First-principles data

According to RS-DDH, Zn2STe (I-42d) has a calculated band gap of 2.30 eV. In the lab, ZnS0.5Te0.5 (alloy) shows a band gap of 2.36 eV. According to DFT (LDA), LaAuIn3 (I4mm) has a calculated band gap of 0.00 eV. At the AM05 level, VRu2Si (Fm-3m) (remark: not the ground state) shows a calculated band gap of 0.00 eV. According to DFT-HSE06, Y4CdPdAg2 (P4/mmm) (SL with (m, n) = (1, 1)) has a calculated band gap of 0.00 eV. According to HSE06@PBE, Ga2PAs (Cm) has a calculated band gap of 1.70 eV. When Ga2PAs (alloy, F-43m) is measured, the band gap is 2.0 eV (300 K). According to DFT-HSE06, Pb3SnSe2Te2 (Cm) has a calculated band gap of 0.86 eV. At the DFT-HSE06 level, KNaCu2TeSe (P-3m1) (2 + 2 superlattice) shows a calculated band gap of 0.88 eV. According to GW (G₀W₀@r2SCAN), β-PbO (Pbcm) has a calculated band gap of 2.62 eV. As measured, it has a band gap of 2.7 eV (β-PbO massicot, orthorhombic). At the DFT-PBEsol level, Ti2SeS (P-6m2) (SL with (m, n) = (2, 2)) shows a calculated band gap of 0.00 eV. At the DFT-PBEsol level, Re2AlGaSi2 (P21/m) (SL with (m, n) = (2, 2)) shows a calculated band gap of 0.24 eV. At the evGW0@r2SCAN level, Cd3MgSe2S2 (R3m) (SL with (m, n) = (2, 2)) shows a calculated band gap of 2.19 eV. According to WC, Sr6Sn2O (P-3m1) has a calculated band gap of 0.00 eV.